Calculated properties

crystal, space group, case, theory, remark, result, experimental value
CaGeO3 wollastonite, -, -, BEEF-vdW, doubtful: it includes the strain energy of another functional's geometry, E_f -2.39 eV/atom, "formation enthalpy = -1280 kJ/mol (298 K, thermochemical tables)"
In3Te, "Pnma, #62", -, PBEsol, -, cell volume per atom 27.8 Å^3/atom, -
BiCd2SbAs2O10, "P1, #1", -, LDA, doubtful: it includes the strain energy of another functional's geometry, "energy of mixing ΔE_mix (reference states: CdBiAsO5 and CdSbAsO5, both in space group P-1) -2.448 meV/atom", -
Ru2GeSi (110) surface, "Fm-3m, #225", 4.2 Å thick film, r2SCAN+SOC, doubtful, average DOS within approximately ±0.2 eV of the Fermi level 0.775 states/eV per atom, -
Cu3MgBa2Sb4, "C222, #21", -, PBEsol, -, average DOS within approximately ±0.4 eV of the Fermi level 0.160 states/eV per atom, -
YRh3Cu2, P6/mmm, "neutral Y vacancy, 36-atom cell", r2SCAN+rVV10, -, average DOS within approximately ±0.4 eV of the Fermi level 0.975 states/eV per atom, -
Y8ZnTe4Se3, R-3m, "neutral Te-on-Y antisite (next to 3 Se and 3 Te), 32-atom cell, from the pure elements", HSE06, doubtful: it includes the strain energy of another functional's geometry, formation energy 1.86 eV, -
Pt4Hf3Si4, "C2/m, #12", -, r²SCAN, -, average DOS within approximately ±0.4 eV of the Fermi level 0.282 states/eV per atom, -
Nb2VC2, C2/m, -, HSE06, -, average DOS within approximately ±0.2 eV of the Fermi level 0.292 states/eV per atom, -
Zn2AuRu, "P4/mmm, #123", "neutral Au vacancy, 32-atom supercell", r2SCAN+SOC, -, average DOS within approximately ±0.4 eV of the Fermi level 0.422 states/eV per atom, -
MnTa (110) surface, "Pm-3m, #221", 8.6 Å thick film, r2SCAN+rVV10, -, net magnetic moment μ 0.49 μ_B/atom, -
Al4Pt3MnY2, "P-4m2, #115", "neutral Mn-on-Pt antisite defect (4-fold site), 30-atom supercell", HSE06, -, average DOS within approximately ±0.4 eV of the Fermi level 0.471 states/eV per atom; spin polarization near the Fermi level 2.39 %; net magnetic moment of the simulation cell (spin only) 15.47 μ_B; maximum atom-resolved spin moment 4.136 μ_B, -
TaSi2C3 (110) surface, "Cmc21, #36", 14.7 Å thick film, vdW-DF3-opt1, -, average DOS within approximately ±0.2 eV of the Fermi level 0.332 states/eV per atom, -
Ti8C3P2N3, "P-3m1, #164", -, r²SCAN, -, E_f -1.42 eV/atom, -
As4Se3, "R-3m, #166", -, mTASK, -, calculated E_LUMO − E_HOMO 0.000 eV, -
Nb4WGe3, I4/mcm, "(101) surface, 11.4 Å film", r²SCAN, -, surface energy σ 1.98 J/m², -